## ordered Cd$_{0.4}$Mg$_{0.6}$S$_{0.4}$Te$_{0.6}$ [#160], +2% biaxial strain in the (0001) plane
HISS results
calculated band-gap energy: 1.90 eV

## Pd2Ga3 [P-3m1]
DFT (r2SCAN) results
near-Fermi-level density of states (DOS, window half-width ≈ 0.2 eV): 0.268 states/eV per atom

## KNa2P [Pmmn], +1.5% biaxial strain in the (001) plane, other dimensions held
RS-DDH results
calculated band-gap energy: 1.01 eV

## MgCdS2 [I41/amd]
PET-OMAD-S (machine-learned potential) results
volume per atom: 18.7 Å3/atom

## BaCuIn [P-6m2]
DFT (PBEsol) results
remark: without LO-TO splitting
highest Γ-point phonon frequency: 145 cm⁻¹

## ordered Sn$_{0.5}$Si$_{0.375}$Ge$_{0.125}$ [#8]
hybrid DFT (HSE06) results
volume per atom: 27.4 Å3/atom

## CuGaS$_{4}$Zn$_{2}$ [#121]
PET-OMAD-S (machine-learned potential) results
ΔH$_{f}$: -0.72 eV per atom

## Mg2BN2Cl [C2/c]
WC results
volume per atom: 14.9 Å3/atom
measured: Mg2BN2Cl (Pbca): volume 14.26 Å³/atom (diffraction)

## HfGe3Zr4N2 [Fmmm]
DFT (r2SCAN) results
near-Fermi-level density of states (DOS, window half-width ≈ 0.2 eV): 0.654 states/eV per atom

## rock-salt GaTe [Fm-3m]
OFR2 results
volume per atom: 24.3 Å3/atom
measured: GaTe (C2/m): volume 29.94 Å³/atom (diffraction)

## KNa3Pt2H4 [P-4m2]
DFT (LDA) results
ΔH$_{f}$: -0.28 eV per atom

## wurtzite BeSe [#186], -1.5% biaxial strain in the (11-20) plane
GFN1-xTB (tight binding) results
volume per atom: 16.6 Å3/atom

## AuPt$_{2}$Zn$_{3}$ [#123], at 1.5 GPa
DFT (r2SCAN) results
near-Fermi-level density of states (DOS, window half-width ≈ 0.2 eV): 0.247 states/eV per atom

## V6PtAl [Pm-3]
optPBE-vdW results
ΔH$_{f}$: -0.31 eV per atom

## ordered Sr$_{0.5}$Ca$_{0.5}$AlSiO$_{4}$F [#5]
PBEsol+D3 results
volume per atom: 11.0 Å3/atom

## Ge$_{2}$Zn [#225]
PET-OMat-S (machine-learned potential) results
elastic modulus C$_{11}$: 72.16 GPa
elastic modulus C$_{12}$: 55.91 GPa
elastic modulus C$_{44}$: -110.7 GPa

## ordered Al$_{0.5}$Ga$_{1.5}$S$_{3}$ [#1]
B3LYP results
calculated band-gap energy: 3.16 eV

## IrSr$_{2}$Zn [#160]
DFT (PBEsol) results
ab-plane ρ × λ: 17.47 10⁻¹⁶ Ω m²
ρλ along the c-axis: 16.02 10⁻¹⁶ Ω m²
VRH Poisson's ratio: 0.320

## half-Heusler NiSiTi
DFT (PBEsol) results
volume per atom: 14.0 Å3/atom
measured: NiSiTi (Pnma): volume 13.19 Å³/atom (diffraction)

## AgCd$_{2}$Fe [#123]
hybrid DFT (HSE06) results
remark: doubtful: the cells may differ in a second way, such as a distortion that only some of them made, so their differences needn't come from the stated change
maximum local spin moment: 3.360 Bohr magnetons

## Co$_{3}$Ir [#187]
DFT (LDA) results
net spin moment: 1.15 μB per atom

## delta′-NbN [P63/mmc], +1.5% uniaxial strain along [1-100], other dimensions held
DFT (PBEsol) results
lowest zone-centre optic mode frequency (negative when imaginary): 166.4 cm⁻¹

## InAlO3 [Pmn21]
DD-PBE0 results
calculated band-gap energy: 4.96 eV

## HfCr5Ga2 [P-4m2]
SOGGA11 results
ΔH$_{f}$: 0.02 eV per atom